Calculated properties

HSEsol run on Cr4InAuTe8 (space group F-43m, cubic) finished: net magnetization = 0.85 μB/atom
DFT (PBE) run on nickel phosphorus triselenide (NiPSe3) (space group C2/m, monoclinic) finished: net magnetization = 0.00 μB/atom
DFT (PBE) run on Fe3Ni2Rh (space group P3m1, trigonal) finished: net magnetization = 1.75 μB/atom
DFT (PBEsol) run on Ni2Co5Fe9 (space group P4/mmm, tetragonal), -3.6% strain along [100], no Poisson relaxation finished: net magnetization = 2.09 μB/atom
DFT (PBE) run on Fe5CdO8 (space group F-43m) finished: net magnetization = 1.00 μB/atom
PBE+U run on HfEuSSe2 (space group Pnma, orthorhombic) finished: net magnetization = 1.40 μB/atom
r2SCAN meta-GGA run on Al7CoTi4 (space group Pmmm, orthorhombic) (remark: not the ground state) finished: net magnetization = 0.16 μB/atom
PBE+U run on V2CrRbO7 (space group P2/c, monoclinic) finished: net magnetization = 0.27 μB/atom
revPBE run on NiCo3Fe4 (space group P4/mmm, tetragonal) finished: net magnetization = 2.14 μB/atom
r2SCAN meta-GGA run on SbVO4 (space group Cmmm, orthorhombic) finished: net magnetization = 0.32 μB/atom
r2SCAN meta-GGA run on Mn6GaSn (space group P-6m2) finished: net magnetization = 1.56 μB/atom
PBE+U run on NiFe6O8 (space group P-1, triclinic) finished: net magnetization = 0.00 μB/atom
DFT-LDA run on VTe2, sheet, on the lattice of MoTe2 finished: net magnetization = 0.22 μB/atom
DFT (PBEsol) run on VNF (space group Cmmm), on the lattice of NbNF finished: net magnetization = 0.33 μB/atom
DFT-LDA run on PVO4 (space group Cmmm), on the lattice of PNbO4 finished: net magnetization = 0.22 μB/atom
DFT (PBEsol) run on GaCrP (space group P-62m) finished: net magnetization = 0.15 μB/atom
DFT (PBE) run on Ru2BaSrO6 (space group Fm-3m, cubic), under an applied pressure of 8 GPa finished: net magnetization = 0.33 μB/atom
DFT (PBEsol) run on MoCrSb4 (space group P2/m), -1% biaxial strain in the (001) plane finished: net magnetization = 0.00 μB/atom
DFT (PBEsol) run on AgIr3Ni2 (space group P3m1), on the lattice of RuIr3Ni2 (remark: doubtful: the run may have ended in a false, metastable or unconverged electronic or spin state) finished: net magnetization = 0.01 μB/atom
AM05 run on Pd2MnSb (space group P4/mmm, tetragonal), ferromagnetic (100) sheets with alternating magnetization finished: net magnetization = 0.00 μB/atom; vs experiment: Pd2MnSb (Fm-3m): saturation moment per atom = 1.1 μB (powder)
DFT-LDA run on Co2Mo (space group Fd-3m, cubic) finished: net magnetization = 0.00 μB/atom
DFT (PBE) run on beta-cobalt metal finished: net magnetization = 1.71 μB/atom; vs experiment: saturation moment per atom = 1.7 μB (fcc, bulk phase value)
DFT-LDA run on Mn2SeTe (space group P-6m2, hexagonal), +1% (11-20) biaxial strain finished: net magnetization = 0.00 μB/atom
DFT-LDA run on VInSe4 (space group P2_1/c, monoclinic), moments aligned ferromagnetically finished: net magnetization = 0.20 μB/atom
rev-vdW-DF2 run on manganese thiophosphate (MnPS3) (space group C2/m, monoclinic), +2.4% (001) biaxial strain finished: net magnetization = 0.00 μB/atom
DFT-LDA run on CuNi (space group Pm-3m, cubic) finished: net magnetization = 0.10 μB/atom
HSE06 hybrid DFT run on Mn2SSe (space group C2/m, monoclinic), uniaxial strain ε = +1.6% along [001] finished: net magnetization = 0.00 μB/atom
DFT (PBEsol) run on PtMoSe4 (space group P2/m, monoclinic) (remark: not the ground state) finished: net magnetization = 0.00 μB/atom
r2SCAN meta-GGA run on NiCrLi2O4 (space group Imma, orthorhombic) finished: net magnetization = 0.50 μB/atom
RPBE run on CoLiF4 (space group P2_1/c, monoclinic), uniaxial strain ε = -1% along [100] (remark: not the ground state) finished: net magnetization = 0.67 μB/atom
DFT (PBEsol) run on BiMn2Br (space group R3m, rhombohedral) finished: net magnetization = 0.08 μB/atom
DFT (PBEsol) run on Ni7Pd (space group P2/m, monoclinic), -1.5% (001) biaxial strain finished: net magnetization = 0.58 μB/atom